## Cs2CaSnI6 (P21/c), (20-1) surface
r²SCAN+rVV10 results
γ_surf: 0.27 J m⁻²

## SnIn2CdAs4 (I-42m, tetragonal)
r²SCAN+rVV10 results
net magnetization: 0.00 μB per atom

## AuPO3 (C2/c, monoclinic)
r²SCAN+rVV10 results
mean atomic volume: 15.1 A^3/atom

## RuOF2 (Cmmm, orthorhombic)
r2SCAN meta-GGA results
calculated density: 4.12 g/cm³
formation energy with respect to competing phases: 29 meV per atom
cohesive energy (E_coh): 4.35 eV per atom

## LaOs2B2 (P6222)
r²SCAN+rVV10 results
incompressibility: 197 GPa

## Cs2Ti2O5 (C2/m)
r2SCAN meta-GGA results
ΔHf: -2.90 eV per atom

## Sr15LaAcHf15O48 (P1)
r2SCAN meta-GGA results
Debye sound velocity: 3.80 km/s
maximum sound velocity over all directions: 6.18 km/s
speed of the slowest acoustic mode in its slowest direction: 3.17 km/s
acoustic impedance Z (polycrystal): 46.3 MRayl
amorphous limit of the lattice thermal conductivity at room temperature from the Cahill model: 1.06 W m-1 K-1

## Si4O7S2 (P1, triclinic)
r2SCAN meta-GGA results
net magnetization: 0.00 μB per atom

## Ta7RhLi4O22 (C2, monoclinic)
r²SCANh results
largest site-resolved magnetic moment: 0.91 Bohr magnetons
saturation magnetization: 0.00 T
energy of the lowest non-ferromagnetic order relative to the ferromagnetic state: -1 meV per magnetic atom

## InCuTlLiS4 (I-4, tetragonal)
HSE06 hybrid DFT results
computed bandgap: 1.25 eV

## HfMgO3 (R3c, rhombohedral)
a hybrid's calculation of manganese's light (HSE06 ΔSCF on r²SCAN+U's structure, scaled to measurement) results
Mn²⁺ photoluminescence (PL) energy: 1.75 eV

## RbTiO4H3 (R-3, rhombohedral)
HSE06 hybrid DFT results
ΔHf: -1.89 eV per atom